formula	space group	case	theory	remark	ionisation energy [eV]	measured
Sc₂SeTe₂	R3m	two-dimensional (2D) nanosheet, 3-layer	PBE+D3(BJ)	doubtful	4.97	-
Hf2ZrSe6	C2/m	sheet, 2 layers	DFT (LDA)	-	5.69	-
MoSSe	-	two-dimensional (2D) nanosheet	DFT-r2SCAN	-	5.82	-
GeN₂Zn	P2₁/c	(010) facet, 9.6 Å thick	DFT (LDA)	-	6.16	-
SnGe	F-43m	(110) surface, 6.5 Å film, hydrogen-capped	DFT-PBE	-	4.66	-
r-BN	R3m	sheet, 3 layers	HSE06@PBE	doubtful	6.68	-
CLi₄SrTe	R3m	(112̄0) facet, 6.4 Å thick	DFT-HSE06	doubtful: the cells may differ in a second way, such as a distortion that only some of them made, so their differences needn't come from the stated change	3.12	-
AlGaO₆W	P4̄2₁m	(100) facet, 9.2 Å thick	DFT-PBEsol	-	7.45	-
In2Ga3As5	R3m	(11-20) surface, 4.1 Å film	r2SCAN+D3(BJ)	-	5.41	-
wurtzite ZnS	P63mc	(11-20) surface, 7.7 Å film	HSE06@PBE	-	7.05	ZnS (phase not stated): ionisation energy 7.5 eV (photothreshold)
AlAs₅Ga₂In₂	R3m	(112̄0) facet, 6.3 Å thick	DFT-PBE	-	5.05	-
tetragonal LaO₄V	I4₁/amd	(110) facet, 7.9 Å thick	DFT-r2SCAN	-	7.39	-
wurtzite MgO	P63mc	(11-20) surface, 5.0 Å film	DFT-HSE06	-	6.39	MgO (Fm-3m): ionisation energy 6.7 eV (MIES)
N₂SiZn	P3m1	(112̄0) facet, 4.6 Å thick	HSE06@PBE	-	6.58	-
Ge₄S₃Te	-	two-dimensional (2D) nanosheet	PBE0@PBE	-	5.12	-
KO₂Sb	C2/c	(001) facet, 6.9 Å thick	LAK	-	4.64	-
hexagonal TeZn	P6₃mc	(112̄0) facet, 8.7 Å thick	DFT-PBEsol	-	5.41	TeZn (cubic): ionisation energy 5.76 eV (298 K, photoelectric threshold)
AlGa₂P₂Sb	-	slab model of the (112̄0) surface, ~8 Å thick, indexed on the ordered crystal's axes, outermost Sb replaced by Bi	TPSS	-	4.79	-
Al₂PSb	Cm	(010) facet, 8.3 Å thick	DFT (LDA)	-	5.28	-
rutile GeO₂	P4₂/mnm	(001) facet, 8.7 Å thick	PBE0@PBE	-	8.82	-
InGaZnO4	R3m	(11-20) surface, 6.7 Å film	DFT-r2SCAN	-	6.51	-
S₂W	-	two-dimensional (2D) nanosheet, -2% in-plane biaxial strain	DFT-PBE	-	5.62	-
rhombohedral MoS₂	-	two-dimensional (2D) nanosheet, 2-layer	DFT-r2SCAN	doubtful	5.52	MoS2 (2H monolayer, P63/mmc): ionisation energy 6.02 eV (monolayer, UPS)
Bi₂S₃	R3̄m	two-dimensional (2D) nanosheet, 1 ML	DFT (LDA)	-	6.57	-